DFT (r2SCAN) predicts that Li3WO4 (P2/c) has a volume of 9 Å³/atom.
DFT (r2SCAN) gives HfZr4N6 (Cmcm) a volume of 12 Å³/atom.
DFT (r2SCAN) gives Ca2SnGe2 (P4/mbm) a volume of 25 Å³/atom.
hybrid DFT (HSE06) predicts that Pr2Ti2O7 (Fd-3m) has a volume of 13 Å³/atom.
hybrid DFT (HSE06) predicts that SrV2O5 (Pmmn) has a volume of 13 Å³/atom.
DFT (r2SCAN) predicts that Sc3CrO6 (R-3) has a volume of 11 Å³/atom.
hybrid DFT (HSE06) predicts that Rb3PbNb4(PO4)8 (Cm) has a volume of 16 Å³/atom.
DFT (r2SCAN) gives ScAsO3 (P2_1/m) a volume of 16 Å³/atom.
In experiments on ThGeO4 (I41/amd), the volume is 14.24 Å³/atom (diffraction). DFT (r2SCAN) predicts that ThGeO4 (I41/a) has a volume of 13 Å³/atom.
HSE06+D3 predicts that Li2ZnSnTe4 (I-42m) has a volume of 29 Å³/atom.
DFT (r2SCAN) predicts that RbNaTe5 (Cm) has a volume of 39 Å³/atom.
As measured, PrPt2 (Fd-3m) has a volume of 19.09 Å³/atom (diffraction). DFT (r2SCAN) predicts that PrPt2 (Fd-3m) has a volume of 20 Å³/atom.